Computed values

We ran r²SCAN+rVV10 on Sc2Se [P-3m1, No. 164] and found that its density of states within about 0.2 eV of the Fermi level is 0.932 states/eV per atom.

When Ca2In [Cmcm, No. 63] (at 3 GPa) is calculated with TASK, the density of states within about 0.2 eV of the Fermi level is 0.529 states/eV per atom.

When rock-salt vanadium mononitride (at 4 GPa) is calculated with HSE06 hybrid DFT, the density of states within about 0.2 eV of the Fermi level is 0.600 states/eV per atom and the mean Fermi velocity is 6.258 10⁵ m/s.

We ran r2SCAN meta-GGA on Co3Pt2Pd2Ni [P-4m2, No. 115] and found that its density of states within about 0.2 eV of the Fermi level is 0.895 states/eV per atom, its spin polarisation near the Fermi level is -67.57 % and its largest spin moment on one atom is 2.191 μB.

We ran rVV10 on 2Ha-tantalum diselenide (under uniaxial strain of -2% in the [11-20] direction) and found that its density of states within about 0.2 eV of the Fermi level is 0.853 states/eV per atom, its energy relative to the unstrained cell is 3.753 meV/atom and its uniaxial stress, positive in tension is -2.719 GPa.

When BaAl2NbO6 [I-42m, No. 121] (at 6 GPa) is calculated with DFT (PBEsol), the density of states within about 0.2 eV of the Fermi level is 0.560 states/eV per atom.

We ran DFT-LDA on NiAs-type titanium monotelluride [P6_3/mmc, No. 194] and found that its density of states within about 0.2 eV of the Fermi level is 0.610 states/eV per atom and its mean Fermi velocity is 2.130 10⁵ m/s.

When BaAgAl2 [R-3m, No. 166] (fixed BaAgZn2 cell) is calculated with LDA+SOC, the density of states within about 0.2 eV of the Fermi level is 0.830 states/eV per atom and the mean Fermi velocity is 3.518 10⁵ m/s.

When TaCo4Al5 [P4/mmm, No. 123] (under biaxial strain of +0.5% in the (001) plane) is calculated with r²SCAN+rVV10, the density of states within about 0.2 eV of the Fermi level is 0.414 states/eV per atom, the energy relative to the unstrained cell is 0.698 meV/atom and the mean in-plane stress, positive in tension is 1.695 GPa.

When Mn4CuGaC2 [P-6m2, No. 187] is calculated with r2SCAN meta-GGA, the density of states within about 0.2 eV of the Fermi level is 0.314 states/eV per atom, the spin polarisation near the Fermi level is -44.47 % and the largest spin moment on one atom is 2.905 μB.

We ran r2SCAN meta-GGA on U2TlSe6 [Immm, No. 71] (under biaxial strain of +2.4% in the (001) plane) and found that its density of states within about 0.2 eV of the Fermi level is 0.229 states/eV per atom, its spin polarisation near the Fermi level is 47.79 % and its largest spin moment on one atom is 2.039 μB.

When Mn3Ga [Pmm2] (at 4 GPa) is calculated with BEEF-vdW, the density of states within about 0.2 eV of the Fermi level is 1.051 states/eV per atom, the mean Fermi velocity is 1.804 10⁵ m/s, the spin polarisation near the Fermi level is 10.43 % and the largest spin moment on one atom is 3.079 μB. As measured, Mn3Ga (I4/mmm) at ambient pressure has an ordered moment of 2 μB (powder, for Mn, neutron diffraction).